First-principles data

Formula; Space group; Case; Functional; Remark; Theoretical lowest direct bandgap [eV]; measured
Sc5InN6; #164; -; r²SCAN; -; 1.654; -
famatinite-type Cu3AsSe4; -; +1.6% uniaxial strain parallel to [001]; HSE06; doubtful; 0.370; unstrained Cu3AsSe4 (I-42m): band gap 0.88 eV (298 K)
Te2Se; #160; -; GW (G0W0 from HSE06); -; 1.000; -
SrH2PbO2BrCl; Cm; +1% uniaxial strain along [100]; r2SCANh; -; 4.438; -
AlInO3; #194; -; LDA; -; 1.716; -
CuGaS2 (copper gallium sulfide); #122; in the CuInS2 lattice; HISS; -; 2.118; unstrained CuGaS2 (chalcopyrite, I-42d): band gap 2.43 eV
MgCdSSe; #156; +2% biaxial strain parallel to (0001); AM05; -; 1.361; -
BiSe2S3F; #1; -; HSE06+D3(BJ); -; 1.187; -